Computed values

When CaIn2Si2 (P4mm) is calculated with PBEsol, the enthalpy of formation is 0.05 eV per atom.

When a 2D sheet of ordered Sn$_{0.5}$Ge$_{0.5}$O$_{2}$ (uniaxial strain of +1.6% parallel to the shortest primitive vector, no Poisson relaxation) is calculated with rigid-ion Morse (force field) (remark: without LO-TO splitting), the ω$_{max}$(Γ) is 785 cm⁻¹.

We ran PBEsol on ZnCr$_{2}$O$_{4}$ (Fd-3m) (magnetic ordering: ferromagnetic) and found that its average volume per atom is 10.2 Å3/atom. When ZnCr2O4 (Fd-3m) is measured, the volume is 10.32 Å³/atom (298 K, diffraction).

We ran PBE0 on Hg2ZnSe3 (I-4m2) and found that its calculated band gap is 0.83 eV.